[DFT (LDA)] cubic Fe (#229), (001) biaxial strain, ε = -0.8%: density of states N(E) averaged over approximately EF ± 0.2 eV = 1.038 states/eV per atom, Fermi velocity averaged over the Fermi surface = 4.204 10⁵ m/s, spin polarization near the Fermi level = 30.13 %, largest on-site spin moment = 1.935 μB, E(ε) − E(0) = 1.453 meV atom⁻¹, direction-averaged in-plane stress σip (positive for tension) = -2.640 GPa [experiment: unstrained Fe (Im-3m): ordered moment 2.2 μB (for Fe, neutron scattering)]
[DFT (LDA)] hexagonal WReTe4 (#187), external pressure of 0.5 GPa: density of states N(E) averaged over approximately EF ± 0.2 eV = 0.624 states/eV per atom, largest on-site spin moment = 0.000 μB